In the lab, undoped MgSc2Se4 (Fd-3m) shows a band gap of 2.3 eV (powder, optical absorption).
Q: What does AM05 give for Bi substituting for Mg in MgSc2Se4 [I41/amd] (1 in 4)?
A: The calculated largest gap near E_F is 0.854 eV and the calculated occupied-unoccupied gap is 0.000 eV.